First-principles data

[PBE] MgCdGe2O4 (Pm): calculated band gap = 1.99 eV
[PBE0] HfTiO4 (I-4m2): calculated band gap = 4.39 eV; vs expt.: HfTiO4 (orthorhombic, Pbcn): optical gap 3.42 eV (film, as deposited, indirect allowed transition, XPS Hf:Ti 0.48:0.52, optical absorption)
[PBE+U] zinc oxide (ZnO), -1.6% [1-100] uniaxial strain: calculated band gap = 1.42 eV; vs expt.: unstrained ZnO (wurtzite, P63mc): band gap 3.2 eV
[GFN1-xTB (tight binding)] MoSSe, 2D form, -3% in-plane biaxial strain: calculated band gap = 1.75 eV
[HSE06@PBE] GaAlO3 (R3): calculated band gap = 5.39 eV; vs expt.: GaAlO3 (alloy, R-3c): band gap 6.45 eV (film, XPS energy-loss onset)
[r2SCAN] Fe2CoNi (P4/mmm), under biaxial strain of +1% in the (001) plane: calculated band gap = 0.00 eV
[HSE06@PBE] InPO3 (R3m): calculated band gap = 1.96 eV
[HSE06@PBE] Ca2Mg4SbBi3 (Cm): calculated band gap = 1.29 eV
[PBE+D3] B3 magnesium telluride: calculated band gap = 2.55 eV; vs expt.: band gap 3.5 eV (quoted in the Experimental column of Table 1)
[LAK] cubic perovskite barium titanate, under biaxial strain of +1% in the (001) plane: calculated band gap = 2.19 eV; vs expt.: unstrained BaTiO3 (Pm-3m): band gap 3.41 eV (thermal gap from high-temperature equilibrium conductivity (above 600 C), conductivity minimum vs PO2)
[RPBE] MnFeAuAl (F-43m): calculated band gap = 0.00 eV
[LAK] Ir3Te5Se (Cm), under biaxial strain of +0.8% in the (010) plane: calculated band gap = 0.00 eV